Compound  Space group  Functional  Remark  Result  expt.
CaAgCuSi2  I-4m2  DFT-HSE06  -  mean atomic volume 17.8 A^3/atom  -
BAl4As4Sb  #119  DFT-PBEsol  without LO-TO splitting  highest Γ-point phonon frequency 552 cm-1  -
B2 PtAl  #221  DFT-HSE06  -  calculated energy gap 0.00 eV  PtAl (cubic chiral B20 (FeSi type), P213): band gap = 0 eV (metallic, no gap)
P2O2Se  #139  BEEF-vdW  -  mean atomic volume 13.1 A^3/atom  -